Simulation summary

At the HISS level, a sulfur substitutional on oxygen (3-fold site) in PdTeO3 in P21/m (sublattice concentration 1/18) shows a theoretical largest spacing between adjacent energy levels near the Fermi level of 3.111 eV and a theoretical energy separation between the highest filled and lowest empty states of 3.111 eV.

At the HSE06 hybrid DFT level, a ruthenium substitutional on indium in epsilon-In2S3 (sublattice concentration 1/12) shows a theoretical largest spacing between adjacent energy levels near the Fermi level of 0.689 eV, a theoretical energy separation between the highest filled and lowest empty states of 0.689 eV, a net spin magnetisation per cell of 1 μB and a max. atomic spin moment ms of 0.821 μB. In experiments on undoped In2S3 (β, I41/amd), the band gap is 2.0 eV (direct).

According to HSE06+D3(BJ), a neutral Se-on-Sn antisite in Hf2ZrSn2Se10 in P-3m1 (45-atom cell) has a theoretical largest spacing between adjacent energy levels near the Fermi level of 1.156 eV and a theoretical energy separation between the highest filled and lowest empty states of 1.156 eV.

According to HSE06 hybrid DFT, the neutral strontium vacancy in BaSr2S3 in P-3m1 (supercell of 24 atoms) has a theoretical largest spacing between adjacent energy levels near the Fermi level of 3.015 eV, a theoretical energy separation between the highest filled and lowest empty states of 0.000 eV, a net spin magnetisation per cell of 2 μB and a max. atomic spin moment ms of 0.311 μB.

At the HSE06 hybrid DFT level, a silver substitutional on indium in wolframite-type InNbO4 (sublattice concentration 1/4) shows a theoretical largest spacing between adjacent energy levels near the Fermi level of 2.424 eV, a theoretical energy separation between the highest filled and lowest empty states of 1.577 eV, a net spin magnetisation per cell of 2 μB and a max. atomic spin moment ms of 0.853 μB.

At the evGW0@r2SCAN level, a gallium substitutional on aluminum (site 3 of 3) in ZnAl6SnN8 in P-42m (sublattice concentration 1/12) shows a theoretical largest spacing between adjacent energy levels near the Fermi level of 3.573 eV and a theoretical energy separation between the highest filled and lowest empty states of 3.573 eV.

At the GGA-PBEsol level, LiNbFeSn in F-43m shows a theoretical largest spacing between adjacent energy levels near the Fermi level of 0.643 eV and a theoretical energy separation between the highest filled and lowest empty states of 0.643 eV.

At the HLE16 level, KUO3 in Pm-3m shows a theoretical largest spacing between adjacent energy levels near the Fermi level of 0.986 eV and a theoretical energy separation between the highest filled and lowest empty states of 0.519 eV.

At the GGA-PBEsol level, a mercury substitutional on cadmium (site 1 of 3) in Cd6ZnS7 in F222 (sublattice concentration 1/12) shows a theoretical largest spacing between adjacent energy levels near the Fermi level of 0.950 eV and a theoretical energy separation between the highest filled and lowest empty states of 0.950 eV.

At the HSE06 hybrid DFT level, ordered Cd0.25Zn0.75Te in R3m shows a theoretical largest spacing between adjacent energy levels near the Fermi level of 1.813 eV and a theoretical energy separation between the highest filled and lowest empty states of 1.813 eV.

According to HSE06 hybrid DFT, AgInGeS4 in I-4 has a theoretical largest spacing between adjacent energy levels near the Fermi level of 2.705 eV and a theoretical energy separation between the highest filled and lowest empty states of 2.705 eV.

According to TASK, a tin substitutional on silicon (site 3 of 7) in Ge5Si7 in Pm (sublattice concentration 1/14) has a theoretical largest spacing between adjacent energy levels near the Fermi level of 0.943 eV and a theoretical energy separation between the highest filled and lowest empty states of 0.943 eV.

At the vdW-DF-cx level, SnPt2S2Se4 in C2/m shows a theoretical largest spacing between adjacent energy levels near the Fermi level of 0.522 eV and a theoretical energy separation between the highest filled and lowest empty states of 0.522 eV.

At the HSE06+D3(BJ) level, a rhodium substitutional on molybdenum in 3R-MoS2 in R3m (14.3% Rh doping) shows a theoretical largest spacing between adjacent energy levels near the Fermi level of 0.270 eV, a theoretical energy separation between the highest filled and lowest empty states of 0.000 eV, a net spin magnetisation per cell of 1.002 μB and a max. atomic spin moment ms of 0.288 μB.

At the r2SCAN+D3(BJ) level, an aluminum substitutional on gallium (site 3 of 4) in ordered GaTe0.25Se0.75 in Pmn21 (sublattice concentration 1/16) shows a theoretical largest spacing between adjacent energy levels near the Fermi level of 1.184 eV and a theoretical energy separation between the highest filled and lowest empty states of 1.184 eV.

According to TASK, a bismuth substitutional on selenium (next to 1 Ge and 1 Si) in ordered Sn0.25Ge0.5Si0.25Se2 in P-4 (sublattice concentration 1/16) has a theoretical largest spacing between adjacent energy levels near the Fermi level of 1.068 eV and a theoretical energy separation between the highest filled and lowest empty states of 0.000 eV.

At the DD-RSH-CAM level, Ir substituting for Sr in scheelite-type SrMoO4 in I41/a (1 in 4) shows a theoretical largest spacing between adjacent energy levels near the Fermi level of 4.431 eV, a theoretical energy separation between the highest filled and lowest empty states of 4.431 eV, a net spin magnetisation per cell of 1 μB and a max. atomic spin moment ms of 0.661 μB.

According to HSE12s, Al2O3 in Pm has a theoretical largest spacing between adjacent energy levels near the Fermi level of 6.752 eV and a theoretical energy separation between the highest filled and lowest empty states of 6.752 eV. In experiments on Al2O3 (α (corundum), R-3c), the band gap is 9.0 eV (approximate value).

At the r2SCAN meta-GGA level, a cadmium substitutional on gallium in chalcopyrite CuGaS2 (sublattice concentration 1/8) shows a theoretical largest spacing between adjacent energy levels near the Fermi level of 1.275 eV and a theoretical energy separation between the highest filled and lowest empty states of 0.000 eV. When undoped CuGaS2 (chalcopyrite, I-42d) is measured, the band gap is 2.43 eV (300 K).

According to GGA-PBEsol, NaCl-type SrO has a theoretical largest spacing between adjacent energy levels near the Fermi level of 3.152 eV and a theoretical energy separation between the highest filled and lowest empty states of 3.152 eV. In experiments on it, the band gap is 5.8 eV.

According to MS-B86bl, ilmenite CdSnO3 in R-3 has a theoretical largest spacing between adjacent energy levels near the Fermi level of 1.462 eV and a theoretical energy separation between the highest filled and lowest empty states of 1.462 eV. As measured, it has a band gap of 3.07 eV (ilmenite).

At the sX-LDA level, Nb6Mn3O11 in P-3m1 (remark: not the ground state) shows a theoretical largest spacing between adjacent energy levels near the Fermi level of 0.902 eV, a theoretical energy separation between the highest filled and lowest empty states of 0.902 eV and a max. atomic spin moment ms of 4.673 μB.

According to DD-PBE0, Cu3NbS3Se in R3m has a theoretical largest spacing between adjacent energy levels near the Fermi level of 2.579 eV and a theoretical energy separation between the highest filled and lowest empty states of 2.579 eV.

According to GGA-PBEsol, a silicon substitutional on gallium in GaVO4 in Pnc2 (12.5% Si doping) has a theoretical largest spacing between adjacent energy levels near the Fermi level of 1.821 eV and a theoretical energy separation between the highest filled and lowest empty states of 0.000 eV.

At the HSE06 hybrid DFT level, a ruthenium substitutional on zirconium in baddeleyite (ZrO2) (6.25% Ru doping) shows a theoretical largest spacing between adjacent energy levels near the Fermi level of 2.331 eV, a theoretical energy separation between the highest filled and lowest empty states of 2.331 eV, a net spin magnetisation per cell of 2 μB and a max. atomic spin moment ms of 1.296 μB. Experiment gives undoped ZrO2 (P21/c) a band gap of 5.5 eV.

At the HSE06 hybrid DFT level, ordered Sc0.75Ga0.25N in Cmmm shows a theoretical largest spacing between adjacent energy levels near the Fermi level of 1.583 eV and a theoretical energy separation between the highest filled and lowest empty states of 1.583 eV.

At the HSE06 hybrid DFT level, MgZn5SSe5 in Pm shows a theoretical largest spacing between adjacent energy levels near the Fermi level of 2.541 eV and a theoretical energy separation between the highest filled and lowest empty states of 2.541 eV.

At the r2SCAN+D3(BJ) level, Sc5CuS8 in F-43m shows a theoretical largest spacing between adjacent energy levels near the Fermi level of 1.223 eV and a theoretical energy separation between the highest filled and lowest empty states of 1.223 eV.

At the DD-r2SCANH level, a neutral Ga vacancy in GaTaO4 in Pnc2 (24-atom cell) shows a theoretical largest spacing between adjacent energy levels near the Fermi level of 2.672 eV, a theoretical energy separation between the highest filled and lowest empty states of 2.352 eV, a net spin magnetisation per cell of 3 μB and a max. atomic spin moment ms of 0.800 μB. Experimentally, undoped GaTaO4 (P2/c) has a band gap of 4.61 eV (powder, diffuse reflectance).

According to HSE06 hybrid DFT, a sulfur substitutional on oxygen (site 3 of 4) in Ag2CuAsO4 in P1 (sublattice concentration 1/16) has a theoretical largest spacing between adjacent energy levels near the Fermi level of 0.959 eV and a theoretical energy separation between the highest filled and lowest empty states of 0.959 eV.

According to GGA-PBEsol, a bismuth substitutional on tellurium (next to 2 Hf and 1 Pt) in a sheet of Hf2PtSe4Te2 (sublattice concentration 1/10) has a theoretical largest spacing between adjacent energy levels near the Fermi level of 0.431 eV and a theoretical energy separation between the highest filled and lowest empty states of 0.000 eV.

According to HSE06 hybrid DFT, a fluorine substitutional on nitrogen in chalcopyrite-type CuPN2 (sublattice concentration 1/16) has a theoretical largest spacing between adjacent energy levels near the Fermi level of 2.809 eV and a theoretical energy separation between the highest filled and lowest empty states of 2.809 eV.